- tetragonal Cd1 Lu1 Zn1 Zr1 [I4/mmm]: vdW-DF-cx volume 21 Å³ per atom
- rhombohedral Hg4 Pb1 Se1 Te4 [R3m]: DFT (PBEsol) volume 35 Å³ per atom
- tetragonal Al2 Ir1 V1 [P4/mmm]: r2SCAN meta-GGA volume 14 Å³ per atom
- SrIn2Se4 [I422]: rMS-RPBEl volume 31 Å³ per atom
- orthorhombic S1 Sc2 Se2 [Immm], +1.5% biaxial strain in the (001) plane: PET-OMat-S+D3(BJ) (machine-learned potential) volume 23 Å³ per atom
- Ga2Al2BP5 [R3m]: r2SCAN+rVV10 volume 19 Å³ per atom
- tetragonal Cu1 P2 Y1 [I$\bar{4}$m2]: DFT (PBEsol) volume 17 Å³ per atom [experiment: Cu1 P2 Y1 (Cmme): volume = 17.13 Å³/atom (diffraction)]
- RhAsSe [P213]: PET-OMAD-S (machine-learned potential) volume 17 Å³ per atom
- tetragonal Au2 Ru1 V1 [P4/mmm]: r2SCAN meta-GGA (remark: doubtful) volume 16 Å³ per atom
- orthorhombic Ca3 S1 Se2 [Immm]: PET-OMat-S (machine-learned potential) volume 25 Å³ per atom
- trigonal ordered HfPtSe$_{3.5}$Te$_{0.5}$ [P3m1]: DFT-LDA volume 22 Å³ per atom
- hexagonal Cr1 Ir3 Mn3 V1 [P$\bar{6}$m2], +2% uniaxial strain along [11-20]: HISS (remark: doubtful: the cells may differ in a second way, such as a distortion that only some of them made, so their differences needn't come from the stated change) volume 12 Å³ per atom
- monoclinic Al2 As1 B2 N2 Sb1 [Cm]: MS0 volume 13 Å³ per atom
- Sr3Ca2Bi2O2 [P-4m2]: r2SCAN meta-GGA volume 27 Å³ per atom
- monoclinic Be1 Hg1 S3 Te2 Zn3 [Cm]: MACE-MPA-0+D3(BJ) (machine-learned potential) volume 22 Å³ per atom
- tetragonal Co2 Fe8 In1 Sn1 [I4/mmm]: PET-OMat-S (machine-learned potential) volume 13 Å³ per atom